Computed values

Within PET-OMat-S (machine-learned potential), tetragonal HfTiZr4Si4 (P4/m) (+2% equibiaxial strain in (001)) is found to have a V/N of 19 Å^3/atom.

Within DFT-r2SCAN, tetragonal Ga5AsSb4 (I-4) (+0.75% equibiaxial strain in (110)) is found to have a V/N of 28 Å^3/atom.

Within HSE12s, RhLi7 (Fm-3m) (+2.25% shear strain between [001] and [110]) is found to have a calculated energy gap of 0.0 eV.

K2MoO4 (Fd-3m) (on the lattice of Ag2MoO4) was studied in DFT-HSE06, where its mean nearest-neighbour distance equals 1.967 Å and its K-site bond length averaged over the 6 nearest neighbours equals 2.523 Å.

Within rVV10, C8H10N2O3 (Cc) is found to have a V/N of 9 Å^3/atom. Experiment gives it a volume of 10.17 Å³/atom (223 K, diffraction).

Within PET-OMat-S (machine-learned potential), orthorhombic CsRbPdSe2 (Imm2) is found to have an energy difference ΔE with respect to the C2/m arrangement having 71% dissimilar-atom pairs of 0.285 meV atom⁻¹.

monoclinic FeNi2Co2Pt4 (Cm) was studied in DFT-r2SCAN, where its Ni-site bond length averaged over the 12 nearest neighbours equals 2.649 Å.

orthorhombic IrIn2BiO8 (Cmmm) (-1.6% equibiaxial strain in (001)) was studied in DFT-r2SCAN, where its total magnetic moment per atom equals 0.2 μB per atom.

rhombohedral CoIrGeSi3 (R3m) was studied in DFT (LDA), where its density of states within about 0.2 eV of the Fermi energy equals 0.342 states/eV per atom.

B1 scandium antimonide was studied in HISS, where its Voigt-Reuss-Hill Poisson ratio ν_VRH equals 0.245, its longitudinal wave speed cL in a polycrystal equals 4.938 km s⁻¹, its speed of sound (shear waves, polycrystal) equals 2.871 km s⁻¹ and its Debye characteristic temperature from elastic data equals 323.1 K.

Within DFT-PBEsol, trigonal VTaSiC3 (P3m1) (+1% [1-100] uniaxial strain) is found to have a calculated energy gap of 0.0 eV.

Within HSE06+D3(BJ), trigonal Zr2NbS3Te3 (P3m1) is found to have a density of states within about 0.2 eV of the Fermi energy of 0.397 states/eV per atom.